Simulation summary

At the r2SCAN meta-GGA level, orthorhombic LaCoO3 (space group Imma, orthorhombic) (-4.5% biaxial strain in the (010) plane, other dimensions held) shows a max. atomic spin moment ms of 0.073 Bohr magnetons. According to SevenNet-0 (machine-learned potential), cubic KNbO3 (space group Pm-3m, cubic) has an E_f of -2.47 eV per atom. As measured, KNbO3 (orthorhombic perovskite, Amm2) has a formation enthalpy of -1336 kJ/mol (powder, 298 K, oxide melt solution calorimetry with thermochemical cycle). According to revTPSS, monoclinic CoIr2Ni5Si8 (space group Pm, monoclinic) has a DOS near EF (about ±0.4 eV) of 0.296 states/eV per atom. At the revPBE level, NaLaS2 (space group R-3m) (on the lattice of NaLuS2) shows a hole effective mass mh* harmonically averaged over directions of 0.749 m_e. At the r2SCAN meta-GGA level, Ir2GeSi (space group Pmn21) (-1% uniaxial strain along [100]) shows a DOS near EF (about ±0.2 eV) of 0.417 states/eV per atom. At the PET-MAD-S 1.6 (machine-learned potential) level, HfTiN (space group Cmmm) (+1.5% biaxial strain in the (001) plane) shows an atomic volume of 14.1 Å³ per atom. At the PW91 level, monoclinic LuScSi2S7 (space group C2, monoclinic) (at 8 GPa) shows a theoretical smallest direct gap of 1.752 eV. According to HSEsol, rhombohedral InSbSe3 (space group R3m, rhombohedral) (-1.5% biaxial strain in the (0001) plane) has a theoretical band gap of 0.81 eV. In the lab, unstrained InSbSe3 (α, orthorhombic) shows a band gap of 1.1 eV. According to PET-OMat-S (machine-learned potential), rhombohedral Ta5Al2C3 (space group R-3m, rhombohedral) has a wavenumber of the lowest-lying optical phonon at the Brillouin zone centre (negative if imaginary) of 54.66 cm^-1. At the HSE06@PBE level, Al4P3As (space group Amm2) (+2% biaxial strain in the (001) plane, other dimensions held) shows a theoretical smallest direct gap of 2.152 eV. At the MACE-MPA-0 (machine-learned potential) level, monoclinic Ge3Hf3N8 (space group Pm, monoclinic) shows an arithmetic mean of the Voigt and Reuss shear moduli of 38.25 GPa, a VRH-averaged elastic modulus E of 100.0 GPa, a ν_VRH of 0.308, a polycrystalline longitudinal sound velocity of 4.389 km s⁻¹, a polycrystalline shear wave velocity of 2.312 km s⁻¹ and a Debye temperature from elastic wave velocities of 316.8 K. According to DFT (PBE), trigonal TaNbN2 (space group P-3m1, trigonal) (-2.4% biaxial strain in the (0001) plane) has an a of 2.904 Å, a lattice constant c of 11.35 Å, a crystallographic density Dx of 12.10 g/cm3, a mean nearest-neighbor separation of 2.192 Å, a d_min(Nb–first shell) of 2.191 Å and a maximum distance from Nb to its first-shell neighbors of 2.202 Å.